Computed values

At the SOGGA level, wurtzite CdO (P63mc) (+2% uniaxial strain along [1-100]) shows an E_strain of 0.838 meV atom⁻¹ and a uniaxial stress (tension positive) of 0.757 GPa. According to PET-OMAD-S (machine-learned potential), tetragonal CaZnGa2Al (I-4m2) (+3% biaxial strain parallel to (001)) has an E_strain of 11.06 meV atom⁻¹ and an average in-plane normal stress (+ tensile, − compressive) of 2.918 GPa. According to HISS+SOC, tetragonal CsRbCa2Bi2 (P4mm) has a calculated energy gap of 1.2 eV. At the PET-OMat-S (machine-learned potential) level, orthorhombic YCu3AgZn2 (Fmm2) shows a S-wave velocity of the polycrystalline material of 1.918 km/s and a θ_D from elastic constants of 256.4 K. At the HSE06 level, orthorhombic HfNi5 (Cmmm) shows a cell volume per atom of 12 Å3/atom. According to PBEsol, orthorhombic Sr2MgSb2 (Cmc21) (remark: without LO-TO splitting) has a highest Γ-point phonon frequency of 253 cm⁻¹. At the PBEsol level, trigonal Ga3Al2BAs6 (P3m1) (+1.6% biaxial strain parallel to (0001)) shows a softest optical mode frequency at q = 0 (negative if unstable) of 40.79 cm⁻¹. At the HSEsol level, rhombohedral HfZrRh2As2 (R3m) (in the unit cell of HfZrRh2Sb2) shows a calculated minimum direct band gap of 0.606 eV. At the PBEsol level, monoclinic Cs2Au6Se3S (Cm) (remark: without LO-TO splitting) shows a highest Γ-point phonon frequency of 335 cm⁻¹. At the PET-OMAD-S (machine-learned potential) level, CdZn6S7 (R3m) shows a bulk elastic modulus of 73 GPa. In experiments on unstrained Sr2VO4 (tetragonal K2NiF4-type, I4/mmm), the highest zone-centre phonon is 612 cm⁻¹ (ceramic, 13 K, infrared reflectivity). According to PET-OMat-S (machine-learned potential), alpha-Sr2VO4 (I4/mmm) (+3% biaxial strain in the (001) plane) (remark: without LO-TO splitting) has a highest Γ-point phonon frequency of 609 cm⁻¹. At the GLLB-SC level, tetragonal ordered In0.25Al0.75Sb (I-42m) (-1% biaxial strain parallel to (100)) shows a calculated energy gap of 1.6 eV. At the PBEsol level, orthorhombic HfF4 (Fdd2) shows a low-frequency dielectric constant of 9. According to PBEsol, BaCaZnSb2 (Cmc21) has a ΔE_f of -0.9 eV per atom. At the SCAN+rVV10 level, orthorhombic Sc2NiAl (Pmm2) shows a cell volume per atom of 18 Å3/atom. According to rVV10, trigonal HfSn2S3Se3 (P3m1) has a cell volume per atom of 25 Å3/atom. At the HSE06 level, trigonal Ga2AlAs3 (P3m1) (+1.2% biaxial strain parallel to (0001)) shows a calculated minimum direct band gap of 1.310 eV, an E_strain of 3.508 meV atom⁻¹ and an average in-plane normal stress (+ tensile, − compressive) of 1.999 GPa. According to PBEsol, hexagonal ZrPt6Si4 (P-6m2) has a DOS near E_F (about ±0.4 eV) of 0.354 states/eV per atom. According to r²SCAN, orthorhombic InSi (Cmcm) (remark: doubtful) has a Fermi velocity averaged over the Fermi surface of 10.60 10⁵ m/s. According to MACE-MPA-0 (machine-learned potential), tetragonal MgTaRu2 (P4/mmm) has a bulk elastic modulus of 177 GPa. At the r²SCAN level, tetragonal BaFe2PAs (I4mm) (uniaxial [100] strain of +1.5%, laterally clamped) (remark: without LO-TO splitting) shows a highest Γ-point phonon frequency of 413 cm⁻¹. According to PBEsol+D3(BJ), hexagonal NaBC (P-6m2) has a ΔE_f of -0.1 eV per atom. At the HSE06+D3(BJ) level, orthorhombic ordered Hf3Te0.5Se1.5 (Amm2) shows a cell volume per atom of 21 Å3/atom. In the lab, LaNbO4 (monoclinic fergusonite, C2/c) shows a band gap of 4.35 eV (powder, UV-vis diffuse reflectance). According to rMGGAC, tetragonal LaNbO4 (I41/amd) has a calculated minimum direct band gap of 4.909 eV.